r²SCAN gives ClHPb(11-20) surface (space group P63/mmc, hexagonal) (7.8 Å film) (remark: doubtful: it includes the strain energy of another functional's geometry) a surface energy σ of 0.1 J m⁻². PBEsol predicts that the (111) surface of vacancy-ordered double perovskite Cs2SnBr6 (space group Fm-3m) (18.7 Å film) has an ionisation energy of 6.2 eV. PET-OMat-S (machine-learned potential) gives epsilon-Ag3Sn (space group Pmmn) a mean atomic volume of 19 Å^3/atom. Measurements on Ag3Sn (Pmmn) find a volume of 18.49 Å³/atom (diffraction). PBEsol predicts that a neutral Hf-on-Zr antisite in HfZrO4 (space group Pc) (24-atom cell) has a calculated largest energy gap near the Fermi level of 3.969 eV and a calculated energy gap between occupied and unoccupied states of 3.969 eV. PBE gives a B substitutional on Si (BSi) (site 2 of 3) in ordered Sn0.4Si0.6C (space group R3m, rhombohedral) (1 in 9) (remark: doubtful: it includes the strain energy of another functional's geometry) a substitution energy of 2.6 eV. PBE predicts that the (11-20) surface of NbMoCN (space group P3m1) (5.9 Å film) has a surface energy σ of 2.3 J m⁻². PBE predicts that neutral interstitial O (O_i) in Fe (space group I4/mmm, tetragonal) (32-atom cell) has a spin polarisation in the vicinity of the Fermi level of 3.28 %, a net spin magnetisation per cell of 3.999 Bohr magnetons and a highest spin moment of any atom of 1.755 Bohr magnetons. PBEsol gives the (010) surface of LiB2C4 (space group Amm2) (3.9 Å film) a calculated VBM–CBM gap of 0.0 eV.